Within DFT-PBEsol, Al4BNP4 (R3m) is found to have an enthalpy of formation of -0.43 eV atom⁻¹.
Within PET-MAD-S 1.6 (machine-learned potential), α-ZnCl2 is found to have a cell volume per atom of 26.1 Å³/atom. As measured, ZnCl2 (P21/c) has a volume of 25.33 Å³/atom (diffraction).
Within PET-OMat-S (machine-learned potential), Zr3N2 (R-3c) is found to have an enthalpy of formation of -1.50 eV atom⁻¹.
Within DFT-r2SCAN, NiAs-type MgS is found to have an orientationally averaged electronic relative permittivity εr,∞ of 4.932, a direction-averaged n(0) of 2.221 and a double refraction (ne − no) of 0.004. As measured, MgS (B1, Fm-3m) has a refractive index of 2.271 (at 589 nm). As measured, MgS (rock salt, Fm-3m) has an electronic permittivity of 5.1.
ScBiAl2O6 (No. 146) was studied in DFT-PBEsol, where its CBM effective mass equals 0.59 m_0.
Within DFT-HSE06, Ga2O3 (R-3) (at 9 GPa) is found to have a calculated Eg (direct) of 5.220 eV. When Ga2O3 (β, monoclinic, C2/m) at ambient pressure is measured, the smallest direct gap is 4.76 eV.
Within MACE-MPA-0 (machine-learned potential), InRuAs (No. 189) is found to have a softest optical mode frequency at q = 0 (negative if unstable) of -59.10 cm^-1.
Ag2HgGeTe3S (No. 8) was studied in DFT-PBEsol, where its calculated electronic band gap equals 0.00 eV.
Within rVV10, 3R-TaS2 ([0001] axis strained uniaxially by -1%) is found to have a density of states within about 0.2 eV of the Fermi energy of 0.821 states/eV per atom, a ⟨vF⟩ of 2.470 10⁵ m/s, a strain energy per atom of 0.349 meV atom⁻¹ and a stress along the uniaxial loading direction (positive for tension) of -0.584 GPa.
ZnO (No. 108) (-1.5% biaxial strain parallel to (110)) was studied in DFT-PBEsol, where its strain energy per atom equals 5.062 meV atom⁻¹ and its average in-plane normal stress (+ tensile, − compressive) equals -3.446 GPa.
Within PBEsol+D3(BJ), BiTeF (P3m1) (remark: doubtful: it relaxed to a cell whose proportions differ from the given one's by over 8%; without LO-TO splitting) is found to have a maximum zone-center phonon frequency (no LO-TO splitting) of 197 cm^-1.
Ga4Te3Se3 (No. 1) (at 6 GPa) was studied in DFT-r2SCAN, where its cell parameter a equals 6.670 angstrom, its cell length b equals 6.749 angstrom, its unit-cell edge length c equals 6.776 angstrom, its calculated density equals 5.945 g/cm³, its average distance from each atom to its closest neighbor equals 2.412 angstrom and its shortest bond length from Ga to its first coordination sphere equals 2.317 angstrom.
CdZn4Se4Te (R3m) was studied in SevenNet-l3i5 (machine-learned potential), where its single-crystal elastic constant C44 equals 15.33 GPa, its Poisson's ratio (Voigt–Reuss–Hill average) equals 0.342, its speed of sound (longitudinal, polycrystalline) equals 3.756 km/s, its speed of sound (shear waves, polycrystal) equals 1.840 km/s and its Debye temperature from elastic constants equals 208.0 K.
Within DFT-PBEsol, Cs2SnBr3ClI2 (No. 42) is found to have a cell volume per atom of 37.3 Å³/atom.
Within DFT (LDA), SiP (No. 164) (-1% biaxial strain parallel to (0001)) is found to have a calculated electronic band gap of 0.00 eV. In the lab, unstrained SiP (Cmc21) shows a band gap of 1.71 eV.
Within AM05, Cs2Bi2O5 (P1) is found to have a CBM effective mass of 2.33 m_0.
Within MACE-MPA-0 (machine-learned potential), PdAg7 (No. 225) is found to have a speed of sound (longitudinal, polycrystalline) of 3.623 km/s, a speed of sound (shear waves, polycrystal) of 1.746 km/s and a Debye temperature from elastic constants of 224.7 K.
Within DFT-PBEsol, Nb2Ag (Fmmm) is found to have a cell volume per atom of 17.1 Å³/atom.
Within DFT-r2SCAN, Al4SnO8 (No. 12) is found to have an enthalpy of formation of -2.94 eV atom⁻¹.
Within r²SCAN+D3(BJ)-ATM, LiNbO2 (No. 194) (+2% biaxial strain parallel to (10-10)) is found to have a strain energy per atom of 8.448 meV atom⁻¹ and an average in-plane normal stress (+ tensile, − compressive) of 6.888 GPa.
Within PET-OMat-S (machine-learned potential), Pb3GeSi6 (No. 160) (fixed Sn3GeSi6 cell) (remark: without LO-TO splitting) is found to have a maximum zone-center phonon frequency (no LO-TO splitting) of 463 cm^-1.
Zn4Se3Te (No. 25) (under +5.4% shear between [100] and [001]) was studied in rVV10, where its softest optical mode frequency at q = 0 (negative if unstable) equals 43.85 cm^-1.
Within DFT-r2SCAN, zinc blende InSb (No. 216) (remark: without LO-TO splitting) is found to have a maximum zone-center phonon frequency (no LO-TO splitting) of 174 cm^-1. As measured, InSb (F-43m) has a highest zone-centre phonon of 179.5 cm⁻¹ (300 K, THz-TDS and far-FTIR reflectivity).
Within HSEsol, CrAu5 (No. 65) (-2.25% biaxial strain parallel to (001)) is found to have a density of states within about 0.4 eV of the Fermi energy of 0.219 states/eV per atom, a highest spin moment of any atom of 4.034 μB, a strain energy per atom of 7.003 meV atom⁻¹ and an average in-plane normal stress (+ tensile, − compressive) of -3.126 GPa.
Within DFT-PBEsol, In3GaN4 (Cm) is found to have a Hill shear modulus of 62.17 GPa, an isotropic Young's modulus in the Voigt–Reuss–Hill (VRH) scheme of 163.0 GPa, a frequency of the highest optical mode at Γ in the computed cell of 601.6 cm^-1, a mixing enthalpy with respect to P63mc InN and P63mc GaN of 43.54 meV atom⁻¹, a Poisson's ratio (Voigt–Reuss–Hill average) of 0.311 and a hardness (Vickers, empirical estimate) of 9.387 GPa.
Within DFT-PBEsol, InAl5P6 (No. 21) is found to have a speed of sound (longitudinal, polycrystalline) of 7.035 km/s, a speed of sound (shear waves, polycrystal) of 3.892 km/s and a Debye temperature from elastic constants of 466.5 K.
Within DFT-PBEsol, Ca2FeWO6 (No. 225) (remark: without LO-TO splitting) is found to have a maximum zone-center phonon frequency (no LO-TO splitting) of 849 cm^-1.
FeNiP (No. 189) (under +3.6% shear between [11-20] and [0001]) was studied in DFT-PBEsol, where its magnetization M equals 0.39 Bohr magnetons per atom.
Within HISS, WIr3 (No. 221) is found to have a cell volume per atom of 14.1 Å³/atom. In experiments on WIr3 (P63/mmc), the volume is 14.35 Å³/atom (diffraction).
Sr4GeS5 (No. 79) (at 4 GPa) was studied in DFT-PBEsol, where its cell volume per atom equals 23.9 Å³/atom.
Sc5Ir (No. 12) was studied in PET-MAD-S 1.6 (machine-learned potential), where its enthalpy of formation equals -0.39 eV atom⁻¹.
Within DFT-r2SCAN, BaGa3Mg (I4mm) is found to have a softest optical mode frequency at q = 0 (negative if unstable) of 49.39 cm^-1.